Calculated properties

Task: estimate the PET-MAD-S 1.6 (machine-learned potential) result for GaP.
Answer: Vickers hardness (empirical estimate) 7.416 GPa, longitudinal speed of sound in a polycrystal 5.888 km/s, transverse speed of sound in a polycrystal 3.446 km/s and elastic Debye temperature 417.6 K
In the lab, it shows a Knoop hardness of 945 kgf/mm² (sphalerite, 25 g load), a longitudinal speed of sound of 6.32 km/s (298 K), a transverse speed of sound of 3.75 km/s and a Debye temperature of 446 K (sphalerite).

Task: estimate the GFN1-xTB (tight binding) result for Ge.
Answer: Vickers hardness (empirical estimate) 4.920 GPa, longitudinal speed of sound in a polycrystal 4.776 km/s, transverse speed of sound in a polycrystal 2.567 km/s and elastic Debye temperature 294.2 K
Experimentally, Ge (Fd-3m) has a Knoop hardness of 7.65 GPa, a longitudinal speed of sound of 5400 m/s, or 5.4 km/s, a transverse speed of sound of 3.26 km/s and a Debye temperature of 362 K (value at 0 K).

Q: What does modified Tersoff (force field) give for Si?
A: The Vickers hardness (empirical estimate) is 9.820 GPa, the longitudinal speed of sound in a polycrystal is 8.925 km/s, the transverse speed of sound in a polycrystal is 5.281 km/s and the elastic Debye temperature is 641.6 K.
Measurements on it find a microindentation hardness of 1150 kgf/mm², a longitudinal speed of sound of 8.4 km/s (298 K), a transverse speed of sound of 5.32 km/s (298 K, quasi-isotropic) and a Debye temperature of 645 K (single crystal, 280 K).

Q: What does GGA-PBE give for zinc-blende GaSb in F-43m?
A: The Vickers hardness (empirical estimate) is 4.333 GPa, the longitudinal speed of sound in a polycrystal is 3.956 km/s, the transverse speed of sound in a polycrystal is 2.325 km/s and the elastic Debye temperature is 247.1 K.
When it is measured, the microindentation hardness is 4.48 GPa, the longitudinal speed of sound is 4.26 km/s (298 K), the transverse speed of sound is 2.52 km/s and the Debye temperature is 266 K (referred to 0 K).

Task: estimate the CHGNet 0.3.0 (machine-learned potential) result for GaAs.
Answer: Vickers hardness (empirical estimate) 1.253 GPa, longitudinal speed of sound in a polycrystal 2.094 km/s, transverse speed of sound in a polycrystal 1.281 km/s and elastic Debye temperature 146.5 K
Experimentally, it has a Knoop hardness of 7.35 GPa (Knoop microindentation), a longitudinal speed of sound of 5150 m/s, a transverse speed of sound of 3.35 km/s (single crystal, 300 K, piezoelectrically active shear mode) and a Debye temperature of 344 K (zincblende, 300 K).

Task: estimate the r²SCAN result for InSb.
Answer: Vickers hardness (empirical estimate) 3.411 GPa, longitudinal speed of sound in a polycrystal 3.644 km/s, transverse speed of sound in a polycrystal 2.013 km/s and elastic Debye temperature 203.7 K
When InSb (F-43m) is measured, the Knoop hardness is 2.2 GPa, the longitudinal speed of sound is 3.66 km/s (298 K), the transverse speed of sound is 1.91 km/s (293 K) and the Debye temperature is 202 K.